[DFT (r2SCAN)] Cd1 Hg1 S3 Zn1 in P3m1, neutral v_Zn defect (site 1 of 2), simulation box of 36 atoms (remark: doubtful: the moment doesn't fit the electron count, so bands are partly filled on this k-mesh): total magnetic moment per cell = 1.555 Bohr magnetons, largest local magnetic moment (spin contribution) = 0.213 Bohr magnetons
[DFT (r2SCAN)] rock-salt LiCl in Fm-3m: average volume per atom = 17 Å^3/atom; vs experiment: volume = 17.00 Å³/atom (diffraction)
[PBE+D3(BJ)] C1 Ge1 Si2 in Pmn2₁, Al_Si defect (4-fold site), substitution level 1/16 (remark: doubtful: it includes the strain energy of another functional's geometry): substitutional energy = -1.0 eV
[DFT (r2SCAN)] Cu2O in Pn-3m, (111) surface, 9.8 Å film: surface formation energy = 1.0 J m-2
[DFT-PBE] orthorhombic platinum monogermanide (100), 11.5 Å slab: WF = 4.8 eV
[PBE+D4] Ba1 Mg4 Si3 in P4/mmm, neutral Mgᵢ defect, supercell size: 32 atoms, reference: pure elements (remark: doubtful: it includes the strain energy of another functional's geometry): formation energy = 1.8 eV
[DFT-PBE] Na2 O3 Pt1 in Fddd, Al_Pt defect, substitution level 1/4 (remark: doubtful): total magnetic moment per cell = 0.956 Bohr magnetons
[r²SCAN+D3(BJ)] Ag1 Au11 In2 Sn2 in I4/mmm (remark: doubtful: it includes the strain energy of another functional's geometry): ΔE_mix vs. P4/mmm Ag₆InSn and P4/mmm Au₆InSn = -11.40 meV/atom
[AM05] Al1 As1 Ge1 Se1 in P4/mmm: average DOS within approximately ±0.2 eV of the Fermi level = 0.248 states/eV per atom
[r²SCAN+rVV10] Cd5 S2 Se1 Te2 in Cm, Br_Te defect (site 2 of 2), substitution level 1/6 (remark: doubtful: it includes the strain energy of another functional's geometry): substitutional energy = 0.0 eV
[DFT-PBE] rock-salt aluminium nitride (110), 15.7 Å slab: ionization potential (IP) = 4.5 eV; vs experiment: AlN (P63mc): ionisation energy = 9.5 eV (air-exposed epitaxial film, unchanged after sputter and anneal, synchrotron ARUPS)
[HSE03] Hf1 Mg2 O6 Sn1 in R3: computed electronic band gap = 5.4 eV
[MACE-MPA-0 (machine-learned potential)] N5 Sc3 Y2 in Immm (remark: without LO-TO splitting): highest-frequency Γ mode without LO–TO splitting = 601 cm⁻¹
[DFT-PBEsol] C2 Hf3 N2 Zr1 in I4/mmm: average DOS within approximately ±0.4 eV of the Fermi level = 0.229 states/eV per atom
[SCAN] beta-sodium aluminum dioxide (010), 10.6 Å slab: computed electronic band gap = 3.5 eV
[DFT (LDA)] Nb1 O6 Sb1 Ti1 in P1̄, N_O defect (site 4 of 6), doped with 4.17% nitrogen: total magnetic moment per cell = 1 Bohr magnetons, largest local magnetic moment (spin contribution) = 0.675 Bohr magnetons